Al$_4$SbP$_3$ in P$\bar{4}$3m, uniaxial strain ∥ [001]: +1% by AM05 => cell volume per atom 22.6 Å³ per atom
rock salt NdS by DFT-r2SCAN => cell volume per atom 24.1 Å³ per atom; vs observed: volume = 23.03 Å³/atom (diffraction)
SrCN$_2$ in R$\bar{3}$m by AM05 => cell volume per atom 10.3 Å³ per atom
B2 CuZr by DFT-r2SCAN => cell volume per atom 17.2 Å³ per atom